Simulation summary

KSr2Ni2O6 (space group P-1); r²SCAN+U; V/N: 13 A^3/atom
CuTa$_{2}$B$_{2}$ (space group P4/mbm); r²SCAN; V/N: 11 A^3/atom
SrSiB2O6 (space group P1); r²SCAN; V/N: 10 A^3/atom
MnMgEr$_{4}$ (space group F$\bar{4}$3m); r²SCAN; V/N: 27 A^3/atom
zincblende MgS; r²SCAN+rVV10; V/N: 23 A^3/atom [experiment: MgS (Fm-3m): volume = 17.61 Å³/atom (diffraction)]
Sr$_{4}$S$_{3}$ (space group R$\bar{3}$m); r²SCAN; V/N: 32 A^3/atom
Tc2ZnSi3 (space group C2/c); r²SCAN; V/N: 13 A^3/atom
Al$_{2}$Be$_{3}$C$_{3}$ (space group P6$_{3}$/mmc); r²SCAN+rVV10; V/N: 9 A^3/atom
Zn$_{3}$CdSi$_{4}$As$_{8}$ (space group P1); HSE06; V/N: 22 A^3/atom
MgZnGeO3 (space group P-1); r²SCAN; V/N: 13 A^3/atom
Sc2ZrTaN5 (space group Cmc21); r²SCAN; V/N: 11 A^3/atom
Sn$_{6}$Zn$_{4}$Ta$_{5}$Ti$_{4}$Ge$_{2}$ (space group P4/mbm); r²SCAN; V/N: 18 A^3/atom